Calculated properties

## GaAs (space group P2/m)
mBEEF results
density of states within about 0.2 eV of the Fermi level: 0.454 states/eV per atom
mean Fermi velocity: 12.17 10⁵ m/s

## ScBiO4 (space group Cmmm), +0.5% (010) biaxial strain
MN12-SX results
theoretical band gap: 2.07 eV

## Rb3Ag3As2 (space group R-3m)
r2SCAN meta-GGA results
mean electron effective mass: 0.34 electron masses

## CrGaB2O6 (space group R-3), +2.25% strain applied along the [0001] axis
DFT (PBEsol) results
volume: 8.7 Å³ per atom

## Ni5CuSb2 (space group R3m), R3m-ordered, unlike-pair fraction 25%
MACE-MPA-0 (machine-learned potential) results
energy relative to the R-3m order with 100% unlike pairs: 64.12 meV/atom

## Al2GaPAs2 (space group Imm2), shear strain of +2.25% between the [100] and [001] directions
DFT (PBEsol) results
remark: doubtful: the differences between the cells may be largely numerical noise or rounding
mean electron effective mass: 0.32 electron masses

## NbRuIr2 (space group P4/mmm)
DFT (PBEsol) results
formation energy: -0.51 eV per atom

## Mg2Co10As3P (space group C2)
DFT (PBEsol) results
density: 7.514 g/cm³
mean distance to the nearest neighbour: 2.296 Å
lattice constant a: 7.264 Å
lattice constant b: 9.230 Å
lattice constant c: 6.619 Å
β of the conventional cell: 117.1 °

## Zr3PO (space group R-3)
SevenNet-0 (machine-learned potential) results
bulk modulus: 190 GPa

## As2Te3 (space group C2/m)
rev-vdW-DF2 results
remark: doubtful: it relaxed to a cell whose proportions differ from the given one's by over 8%
bulk modulus: 35 GPa
lab value: As2Te3 (R-3m): bulk modulus = 37 GPa (295 K, synchrotron powder XRD in a diamond anvil cell)

## CI4 (space group I-42m), +1.6% strain applied along the [110] axis
rev-vdW-DF2 results
volume: 36.3 Å³ per atom

## cooperite (PtS), +1.5% (001) biaxial strain
PET-OMAD-S (machine-learned potential) results
lowest optical phonon at the zone centre (negative if imaginary): 103.6 cm⁻¹

## GdSbO4 (space group P2/c)
DFT (PBEsol) results
remark: doubtful
hole mass (harmonic mean over directions): 1.706 m_e

## K3TeO4F (space group P-43m)
DFT (PBEsol) results
formation energy: -1.66 eV per atom

## ZrTiSe4 (space group P2/m), -3% uniaxial strain along [010], other dimensions held
r2SCAN+D3(BJ) results
mean distance to the nearest neighbour: 2.577 Å
shortest distance from Se to its first shell of neighbours: 2.553 Å
longest distance from Se to its first shell of neighbours: 2.668 Å

## Rb2MgCdF6 (space group Fm-3m), +1% biaxial strain in the (001) plane
HSE06+BSE results
binding energy of the lowest direct exciton: 1.671 eV
energy of the lowest bright exciton: 5.900 eV
refractive index at 589 nm with excitons: 1.552

## LaZnSb (space group P63/mmc)
DFT-LDA results
density of states within about 0.4 eV of the Fermi level: 0.528 states/eV per atom

## K4MgAsP (space group R3m)
SCAN results
hole mass (harmonic mean over directions): 2.219 m_e

## Cu5S (space group C2/m)
optB86b-vdW results
remark: doubtful: it includes the strain energy of another functional's geometry
formation energy: 0.05 eV per atom

## CoTiO3 (space group Pnma), using the MnTiO3 cell parameters
PBEsol+DMFT results
largest lasting moment of a d shell in the paramagnet: 2.876 μB
largest instantaneous moment of a d shell: 2.900 μB

## CN6O (space group Pnma), under 2 GPa
r2SCAN+D3(BJ) results
longest distance from O to its first shell of neighbours: 1.216 Å
change in volume: -9.904 %

## CrIr (space group P4/mmm)
PET-OMat-S (machine-learned potential) results
volume: 13.1 Å³ per atom

## PdHgCu3 (space group C2/c)
DFT (PBEsol) results
density of states within about 0.2 eV of the Fermi level: 0.301 states/eV per atom

## BaScRhO6 (space group P-31c), -1% (0001) biaxial strain
r2SCAN meta-GGA results
lattice constant a: 5.290 Å
lattice constant c: 11.43 Å
density: 4.569 g/cm³
mean distance to the nearest neighbour: 2.006 Å
shortest distance from Rh to its first shell of neighbours: 1.900 Å
longest distance from Rh to its first shell of neighbours: 1.900 Å

## YAgGa (space group C2/m)
SevenNet-0 (machine-learned potential) results
bulk modulus: 71 GPa

## Na3NiO2 (space group P42/mnm), ferromagnetic
WC results
spin polarisation near the Fermi level: -98.56 %
largest spin moment on one atom: 0.761 μB

## ZrHfPd2Si4 (space group Pm)
DFT (PBEsol) results
density: 7.779 g/cm³
mean distance to the nearest neighbour: 2.500 Å
lattice constant a: 4.919 Å
lattice constant b: 3.731 Å
lattice constant c: 6.920 Å
β of the conventional cell: 90.19 °

## InAl3P3Sb (space group Pmm2), +2% uniaxial strain along [001]
MACE-MPA-0 (machine-learned potential) results
energy relative to the unstrained cell: 1.782 meV/atom
uniaxial stress, positive in tension: 1.215 GPa

## Pt2BiN3 (space group P21)
r2SCAN meta-GGA results
density: 11.46 g/cm³
mean distance to the nearest neighbour: 1.799 Å
lattice constant a: 4.932 Å
lattice constant b: 5.865 Å
lattice constant c: 6.423 Å
β of the conventional cell: 90.77 °

## RbPbBi (space group P63mc)
HSE06 hybrid DFT results
theoretical smallest direct gap: 0.540 eV
hole mass (harmonic mean over directions): 0.241 m_e

## VNi2Si3 (space group Ibam)
rSCAN results
remark: doubtful: it includes the strain energy of another functional's geometry
energy relative to the P-4m2 order: 85.87 meV/atom

## CdAuF5 (space group P-1)
r2SCAN meta-GGA results
static dielectric constant: 6.2